PBE+D3(BJ) gives monoclinic VBrCl (Cm) (pressure: 1.5 GPa) a volume of 21 Å³/atom.
PBEsol predicts that w-BN (P63mc) has a formation energy per atom of -1.3 eV atom⁻¹. In experiments on it, the formation enthalpy is -263.2 kJ/mol (powder, 298.15 K, fluorine bomb calorimetry).